Simulation summary

| Crystal | Symmetry | System | Method | Remark | Result | experimental value |
|---|---|---|---|---|---|---|
| isolated neutral Ge–Re diatomic system | - | lowest potential curve found, separated-atom asymptote set to zero | scalar-relativistic Hartree-Fock | not checked against measurements; lacks spin-orbit coupling, which matters here | E_int at R = 1.6 Å 14.11 eV; E_int at R = 1.8 Å 5.336 eV; E_int at R = 2 Å 1.376 eV; E_int at R = 2.2 Å -0.332 eV | - |
| slab model of the orthorhombic Pca21 ZrO2 (101) surface (free-standing, 8 cation layers) | - | polar c direction, ε∥ = -1.5% (biaxial), each 36 Å² cell carrying 1 extra OH⁻ on its positive surface and 1 extra H⁺ on its negative surface | r2SCAN+rVV10 | not checked against measurements; sensitive to the arrangement of H | difference in vacuum energy level, positively poled face minus negatively poled face -0.03 eV | - |
| α-cristobalite SiO2(101) surface with 4.9 single silanol groups per nm² | - | C atom (in a molecule with no bond to the surface; bonded to 3 H and C) of intact adsorbed HexSH, at a coverage of 0.61/nm² | r2SCAN ΔSCF on r2SCAN+rVV10 geometries | its lab check passed, but had no case like this | EB(C 1s) (adsorbate-free surface E_vac = 0, calibrated to one experimental line) 289.61 eV | - |
| ordered GeSe0.75S0.25 | P-1 | Zr replacing Ge, at the 2i position of the ordered alloy, a site surrounded by 1 S and 2 Se atoms at 2.53 Å on average | r2SCAN+rVV10 | a lower state may be missing; the spin is unsure | number of unpaired electrons (q = +2) 0.0; number of unpaired electrons (q = +1) 1; number of unpaired electrons (q = 0) 2; on-site magnetic moment of Zr in the +1 charge state, integrated over the PAW sphere 0.54 μB; on-site magnetic moment of Zr in the 0 charge state, integrated over the PAW sphere 0.82 μB | - |
| perovskite compound BaTiO3 | - | (110) film clamped to the lattice of SrRuO3, space group Amm2 | DFT-PBEsol | not checked against measurements | computed E_gap 2.03 eV | - |
| bare Ru(0001) surface | - | reaction [C2H5O]* + HfCl4 → Cl* + [C2H5O]HfCl3* at a full inhibitor layer of ethanol (bound by EtOH → C2H5O* + ½ H2; 5.7 per nm²), less one molecule per cell,, in-plane cell area 1.57 nm² | r2SCAN+rVV10 | not checked against measurements | ΔEr for forming the adsorbed products from the non-interacting reactants -3.30 eV | - |
| Li2MgIn | Fm-3m | averaged over orientations, single crystal with fully diffuse surfaces | PBEsol + a Boltzmann size-effect model | not checked against measurements; its bulk resistivity comes from a calculation that missed its lab check | 295 K resistivity of a square nanowire, 5 nm × 5 nm cross-section 31.4 uOhm cm; 295 K resistivity of a square nanowire, 10 nm × 10 nm cross-section 20.1 uOhm cm; 295 K resistivity of a square nanowire, 20 nm × 20 nm cross-section 14.3 uOhm cm; 295 K resistivity of a square nanowire, 50 nm × 50 nm cross-section 11.0 uOhm cm | - |
| gaseous Sn(OAc)2 | - | name: bis(acetato)tin | ωB97M-V without VV10//ωB97X-D3(BJ) | - | μ_tot 0.93 D | - |
| reaction Rh(acac)(CO)2* + H* → Rh(CO)2* + Hacac* on Rh(111) precovered with 5.1 H per nm² | - | 1.57 nm² cell, Hacac: acetylacetone (enol), acac: acetylacetonate | RPBE//rev-vdW-DF2 | the barrier may be too low, as DFT didn't follow the whole path; DFT didn't follow the whole path | activation energy relative to the separately adsorbed reactants 1.33 eV | - |
| complexation reaction [RuF2(OH)2(H2O)2] + HF ⇌ [RuF3(OH)(H2O)2] + H2O in aqueous medium | - | - | r2SCAN-D4/SMD//B3LYP-D4 with no outer waters | not checked against measurements, and ωB97M-V/SMD's mean absolute error on binding constants is 8.1 log units | log_10 K (25 °C) 3.4 | - |
| an O vacancy with added 2 H near the interface of amorphous HfO2 on amorphous In2O3 | - | 2.0 Å into the amorphous HfO2 from interface 1 | DFT (r2SCAN) | one site in one model; a lower structure may be missing; the passivant doesn't stay bonded at the defect; not checked against measurements | binding energy (positive if bound) relative to 2 separate atoms of interstitial H 5.4 Å into the amorphous HfO2, Fermi level at the VBM of amorphous In2O3 0.91 eV; BE (positive if bound) vs. 2 separate interstitial H 5.4 Å into a-HfO2, EF set at the a-In2O3 CBM 0.91 eV | - |
| amorphous indium zinc oxide with an atomic In:Zn ratio of 1:5 | - | O atom (bonded to 1 In and 3 Zn; 2.73 Å from the defect) at interstitial H (charge -1; as a hydroxyl; nearest metals Zn at 2.4 Å, Zn at 2.5 Å, Zn at 2.5 Å, Zn at 2.6 Å and Zn at 2.7 Å) | DFT (r2SCAN) | not checked against measurements; a learned potential made the glass; metals trap two of the electrons, and in HSE06 such forms are almost never as stable as charge +1; includes a lasting rearrangement of the glass; without the cell's charged background, about 0.2 eV higher per unit of positive charge; with the core hole its sign may differ | initial-state O 1s core-level shift (CLS) from the mean O binding energy in the defect-free film 0.14 eV; initial-state oxygen 1s core-electron binding energy minus that of the same atom without the defect 0.26 eV | - |
| breakup of surface-bound NHN into surface-bound NH and N fragments on (10-11)-oriented, N-terminated epsilon-phase TaN | - | - | harmonic transition-state theory on RPBE//rev-vdW-DF2 | - | 200 °C forward rate constant, log10(k/s⁻¹) 5.2; 300 °C forward rate constant, log10(k/s⁻¹) 6.6; 400 °C forward rate constant, log10(k/s⁻¹) 7.6; log10(k_rev/s⁻¹) at 300 °C, per site at unit coverages -10.4 | - |
| YRu2Si2 | I4/mmm | - | DFT (r2SCAN) | - | lattice parameter a 4.165 angstrom; c lattice constant 9.539 angstrom | a = 4.158, c = 9.546 Å (ThCr2Si2-type body-centered tetragonal, quoted experimental structure) |
| decomposition of surface-bound SiH3OC(CH3)(CHC(CH3)(O)) to adsorbed acetylacetonate and adsorbed SiH3 on iridium (111) | - | acac: acetylacetonate | rev-vdW-DF2 | not checked against measurements; a lower, chelated state may have been missed | reaction energy E_rxn, non-interacting separate adsorbates -0.54 eV | - |
| titanium mononitride | Fm-3m | (111)[-1-12] shear loading, all other σij = 0 | DFT (r2SCAN) | - | Cauchy shear stress at 1.4% shear strain 3.10 GPa; Cauchy shear stress at 3.5% shear strain 7.54 GPa; Cauchy shear stress at 7% shear strain 14.2 GPa; Cauchy shear stress at 10.5% shear strain 20.0 GPa; Cauchy shear stress at 14% shear strain 24.9 GPa | - |